- GaAlAsSb (P3m1, #156): revPBE V/N 27.6 Å³ per atom
- PdIn (Pm$\bar{3}$m, #221), -1% axial strain in the [001] direction: PET-MAD-S 1.6 (machine-learned potential) V/N 17.5 Å³ per atom
- Nb3Cr3C (Fd-3m): DFT-PBE V/N 13.8 Å³ per atom
- CsRbTeI$_{6}$ (F$\bar{4}$3m, #216), +4.5% axial strain in the [001] direction: DFT-PBE V/N 49.0 Å³ per atom
- TaSn$_{3}$Se$_{8}$ (P2/m, #10), biaxial ε$_{∥}$ = -0.5%, (010) plane: PBE+D3(BJ) V/N 24.9 Å³ per atom
- ordered InAs$_{0.5}$P$_{0.5}$ (P$\bar{4}$m2, #115): GFN1-xTB (tight binding) V/N 27.2 Å³ per atom
- CSi9 (I-4m2): DFT-PBE V/N 18.2 Å³ per atom
- alpha-quartz germanium dioxide (P3$_{1}$21, #152): DFT-PBE V/N 14.2 Å³ per atom; vs measured: volume = 13.54 Å³/atom (298 K, diffraction)
- Ni$_{3}$Sb (P6$_{3}$/mmc, #194), biaxial ε$_{∥}$ = +0.5%, (0001) plane: DFT-PBEsol V/N 12.5 Å³ per atom; vs measured: unstrained Ni3Sb (Pmmn): volume = 13.02 Å³/atom (diffraction)
- C15 NbCo$_{2}$, biaxial ε$_{∥}$ = +1.5%, (001) plane: PET-OMat-S (machine-learned potential) V/N 12.9 Å³ per atom; vs measured: unstrained NbCo2 (Fd-3m): volume = 12.95 Å³/atom (diffraction)
- cubic perovskite CsHgF$_{3}$ (Pm$\bar{3}$m, #221), biaxial ε$_{∥}$ = +2.4%, (001) plane: DFT-PBEsol V/N 19.8 Å³ per atom; vs measured: unstrained CsHgF3 (Pm-3m): volume = 19.09 Å³/atom (diffraction)
- Nb2CAl MAX phase (P63/mmc): DFT-r2SCAN V/N 14.5 Å³ per atom
- tetragonal copper(I) tetraiodomercurate(II), biaxial ε$_{∥}$ = +1.2%, (100) plane: DFT-r2SCAN V/N 33.7 Å³ per atom; vs measured: unstrained Cu2HgI4 (I-42m): volume = 32.45 Å³/atom (diffraction)
- Fe$_{2}$Co$_{2}$Pt (I4mm, #107): DFT (LDA) V/N 11.4 Å³ per atom
- In2GaAlO6 (P-6m2): PBEsol+D3 V/N 11.3 Å³ per atom
- ordered Ga$_{0.5}$Al$_{0.5}$As (P$\bar{3}$m1, #164): optB88-vdW V/N 20.1 Å³ per atom
- ordered Hf$_{0.75}$Ti$_{0.25}$N (C2/m, #12), biaxial ε$_{∥}$ = +0.75%, (010) plane: DFT-PBE V/N 11.4 Å³ per atom
- ordered AlP$_{0.5}$As$_{0.5}$ (P3m1, #156): PET-OMat-S (machine-learned potential) V/N 22.2 Å³ per atom
- ordered Nb$_{0.8}$Ta$_{0.2}$N (C2/m, #12): DFT-PBE V/N 10.9 Å³ per atom
- In4Ga3PAs6 (R3m): PET-OMat-S (machine-learned potential) V/N 26.7 Å³ per atom
- rhombohedral bismuth ferrite, biaxial ε$_{∥}$ = -1%, (10$\bar{1}$0) plane: DFT-PBE (remark: not the ground state) V/N 12.3 Å³ per atom; vs measured: unstrained BiFeO3 (R3c): volume = 12.36 Å³/atom (296 K, diffraction)
- ScZnTlC$_{2}$ (P$\bar{4}$m2, #115), at a pressure of 10 GPa: RPBE V/N 15.6 Å³ per atom
- AlB$_{3}$N$_{2}$P$_{2}$ (P3m1, #156), biaxial ε$_{∥}$ = -2.4%, (0001) plane: GFN1-xTB (tight binding) V/N 10.4 Å³ per atom
- C15b Be$_{5}$Au: DFT-PBEsol V/N 9.3 Å³ per atom; vs measured: volume = 9.44 Å³/atom (diffraction)
- Th$_{2}$P$_{2}$SeS (P2$_{1}$/m, #11): DFT-r2SCAN V/N 22.6 Å³ per atom
- ordered In$_{0.2}$Sc$_{0.8}$N (R$\bar{3}$m, #166): DFT-r2SCAN V/N 11.6 Å³ per atom
- ordered Hf$_{0.5}$Zr$_{0.5}$O$_{2}$ (Cmmm, #65), at a pressure of 4 GPa: SevenNet-0+D3(BJ) (machine-learned potential) V/N 12.6 Å³ per atom
- Ga$_{2}$CS (R3m, #160): SevenNet-l3i5+D3(BJ) (machine-learned potential) V/N 15.7 Å³ per atom
- BaPbZr$_{2}$O$_{6}$ (Pmm2, #25), -0.8% axial strain in the [001] direction: MACE-MPA-0 (machine-learned potential) V/N 15.3 Å³ per atom
- SnGe$_{3}$Se$_{3}$Te (Pm, #6): rev-vdW-DF2 V/N 25.7 Å³ per atom
- SnSi$_{5}$Ge$_{6}$ (P$\bar{4}$m2, #115): DFT-PBE V/N 23.2 Å³ per atom
- MnB$_{2}$O$_{4}$F (P3$_{2}$, #145): PBE+U V/N 10.7 Å³ per atom